Computed values

Na2CaGeCl6 (space group R3), Br incorporated on the Cl sublattice (site 1 of 2), on 1 of 24 sublattice sites; DD-r2SCANH; calculated largest gap near EF 6.404 eV; calculated highest occupied to lowest unoccupied eigenvalue gap 6.404 eV
Pb6CdSnS8 (space group P2/m), neutral S vacancy (next to 5 Pb and 1 Sn), 32-atom cell; HSE06; calculated largest gap near EF 0.734 eV; calculated highest occupied to lowest unoccupied eigenvalue gap 0.734 eV
ScAgH4Cr2O10 (space group P-1), neutral H interstitial, 36 atoms per supercell; HSE06 (remark: doubtful); calculated largest gap near EF 2.605 eV
alpha-cristobalite GeO2 (space group P4_12_12), Pd incorporated on the Ge sublattice, on 1 of 8 sublattice sites; HSE06; calculated largest gap near EF 2.029 eV; calculated highest occupied to lowest unoccupied eigenvalue gap 2.029 eV; total spin magnetic moment of the cell 2 Bohr magnetons; maximum local spin moment 0.751 Bohr magnetons; vs measured: undoped GeO2 (rutile, P42/mnm): band gap = 4.68 eV (10 K, optical absorption)
Ta2O5 (space group Cmmm), vanadium incorporated on the Ta sublattice, on 1 of 8 sublattice sites; MGGAC; calculated largest gap near EF 2.276 eV; calculated highest occupied to lowest unoccupied eigenvalue gap 2.276 eV; vs measured: undoped Ta2O5 (phase not stated): band gap = 4.0 eV
1T-PtS2; HISS; calculated largest gap near EF 1.539 eV; calculated highest occupied to lowest unoccupied eigenvalue gap 1.539 eV; vs measured: band gap = 0.95 eV (layer-type structure)
ScSCl (space group Pmmn); HSE06+D3(BJ); calculated largest gap near EF 3.072 eV; calculated highest occupied to lowest unoccupied eigenvalue gap 3.072 eV
In5Ga3As8 (space group P3m1), Cd incorporated on the Ga sublattice, on 1 of 6 sublattice sites; HSE06; calculated largest gap near EF 0.286 eV; calculated highest occupied to lowest unoccupied eigenvalue gap 0.000 eV
epsilon-InSe, Zn incorporated on the In sublattice (site 2 of 2), on 1 of 16 sublattice sites; r2SCAN+D3(BJ) (remark: doubtful: the moment doesn't fit the electron count, so bands are partly filled on this k-mesh); calculated largest gap near EF 0.564 eV; calculated highest occupied to lowest unoccupied eigenvalue gap 0.000 eV; vs measured: undoped InSe (P-6m2): band gap = 1.31 eV (4 K, near-band-edge photoluminescence peak)
K4Cu2AsSb (space group Amm2), C incorporated on the As sublattice, on 1 of 4 sublattice sites; PBEsol; calculated largest gap near EF 0.545 eV; calculated highest occupied to lowest unoccupied eigenvalue gap 0.082 eV
zircon (ZrSiO4); DD-RSH-CAM; calculated largest gap near EF 8.181 eV; calculated highest occupied to lowest unoccupied eigenvalue gap 8.181 eV; vs measured: band gap = 7.1 eV (estimate from synchrotron-excited luminescence spectra)
TaVO5 (space group Pmc2_1); PBEsol (remark: doubtful: it relaxed to a cell whose proportions differ from the given one's by over 8%); calculated largest gap near EF 1.601 eV; calculated highest occupied to lowest unoccupied eigenvalue gap 1.601 eV
Eu3B2O6 (space group R-3c), Be incorporated on the B sublattice, on 1 of 8 sublattice sites; r2SCANh; calculated largest gap near EF 1.521 eV; calculated highest occupied to lowest unoccupied eigenvalue gap 0.237 eV; total spin magnetic moment of the cell 83 Bohr magnetons; maximum local spin moment 6.791 Bohr magnetons
double perovskite Sr2AlTaO6 (space group Fm-3m), Pt substituting for Ta, 1 in 4; HSE06 (remark: doubtful: the cells may be in different spin or electronic states, so their differences needn't come from the stated change); calculated largest gap near EF 3.000 eV; calculated highest occupied to lowest unoccupied eigenvalue gap 0.875 eV
Sb2S3 (space group P2_1/c), As incorporated on the Sb sublattice (site 1 of 2), on 1 of 16 sublattice sites; r2SCAN+D3(BJ); calculated largest gap near EF 1.845 eV; calculated highest occupied to lowest unoccupied eigenvalue gap 1.845 eV; vs measured: undoped Sb2S3 (orthorhombic stibnite, Pnma): band gap = 1.7 eV (single crystal, optical absorption)
Zn3Ga2Se6 (space group R3), In incorporated on the Zn sublattice, on 1 of 9 sublattice sites; PBEsol; calculated largest gap near EF 0.978 eV; calculated highest occupied to lowest unoccupied eigenvalue gap 0.000 eV
In2Al3As2Sb3 (space group Cm), Sn incorporated on the As sublattice (next to 1 Al and 3 In), on 1 of 6 sublattice sites; HSE06; calculated largest gap near EF 0.682 eV; calculated highest occupied to lowest unoccupied eigenvalue gap 0.000 eV
LiBaBO3 (space group P2_1/c), Na incorporated on the Li sublattice, on 1 of 4 sublattice sites; HSE06; calculated largest gap near EF 6.028 eV; calculated highest occupied to lowest unoccupied eigenvalue gap 6.028 eV
Cd3Zn3S5Se (space group P1), Li incorporated on the Zn sublattice (site 1 of 3), on 1 of 6 sublattice sites; LDA; calculated largest gap near EF 1.137 eV; calculated highest occupied to lowest unoccupied eigenvalue gap 0.000 eV
Zn8SSeTe6 (space group Pmm2), neutral Zn vacancy (next to 1 S, 1 Se and 2 Te), 32-atom cell; HSE06; calculated largest gap near EF 2.111 eV; calculated highest occupied to lowest unoccupied eigenvalue gap 0.000 eV
TiMnIrSn (space group F-43m); DD-r2SCANH; calculated largest gap near EF 0.774 eV; calculated highest occupied to lowest unoccupied eigenvalue gap 0.774 eV
Ga2SiS (space group I-42d), Sb incorporated on the Si sublattice, x_Sb = 6.25%; PBEsol+D3(BJ); calculated largest gap near EF 1.252 eV; calculated highest occupied to lowest unoccupied eigenvalue gap 0.000 eV
beta-Y2Si2O7 (space group C2/m), Ge incorporated on the O sublattice (site 3 of 3), x_Ge = 7.14%; TASK; calculated largest gap near EF 2.413 eV; calculated highest occupied to lowest unoccupied eigenvalue gap 2.413 eV
stannite Cu2ZnSiTe4 (space group I-42m); r2SCAN+D3(BJ); calculated largest gap near EF 0.499 eV; calculated highest occupied to lowest unoccupied eigenvalue gap 0.499 eV; vs measured: band gap = 1.47 eV (tetragonal)
Sr3GeO (space group Imma); HSE06; calculated largest gap near EF 0.624 eV; calculated highest occupied to lowest unoccupied eigenvalue gap 0.624 eV
Mg3Cd2Zn3Se8 (space group Pm), Al substituting for Zn (site 2 of 3), 1 in 6; HSE06; calculated largest gap near EF 2.029 eV; calculated highest occupied to lowest unoccupied eigenvalue gap 0.000 eV
ilmenite-type ZnSiO3, Pt incorporated on the Zn sublattice, x_Pt = 7.14%; HSE06; calculated largest gap near EF 3.276 eV; calculated highest occupied to lowest unoccupied eigenvalue gap 3.276 eV; total spin magnetic moment of the cell 2 Bohr magnetons; maximum local spin moment 1.321 Bohr magnetons
ramsdellite TiO2 (space group Pnma), Sb incorporated on the Ti sublattice, x_Sb = 25%; TASK; calculated largest gap near EF 3.346 eV; calculated highest occupied to lowest unoccupied eigenvalue gap 0.000 eV; vs measured: TiO2 (TiO2(B)): band gap = 3.0 eV (n-type)
Ga3AlN3P (space group Pm), As incorporated on the N sublattice (site 1 of 3), on 1 of 12 sublattice sites; r2SCAN0; calculated largest gap near EF 1.544 eV; calculated highest occupied to lowest unoccupied eigenvalue gap 1.544 eV
antifluorite Li6CoO4, Mn incorporated on the Li sublattice (site 2 of 2), x_Mn = 8.33%; HSE06; calculated largest gap near EF 1.303 eV; calculated highest occupied to lowest unoccupied eigenvalue gap 1.303 eV; total spin magnetic moment of the cell 10 Bohr magnetons
Pb3SnSe3Te (space group Amm2), neutral antisite Te on the Se sublattice (next to 5 Pb and 1 Sn), 32 atoms per supercell; HSE06 (remark: doubtful: the cells may differ in a second way, such as a distortion that only some of them made, so their differences needn't come from the stated change); calculated largest gap near EF 0.243 eV; calculated highest occupied to lowest unoccupied eigenvalue gap 0.243 eV
SrB2MnO6 (space group R-3), neutral antisite Mn on the Sr sublattice, 40 atoms per supercell; HSE06; calculated largest gap near EF 3.217 eV; calculated highest occupied to lowest unoccupied eigenvalue gap 3.217 eV; total spin magnetic moment of the cell 17 Bohr magnetons; maximum local spin moment 4.662 Bohr magnetons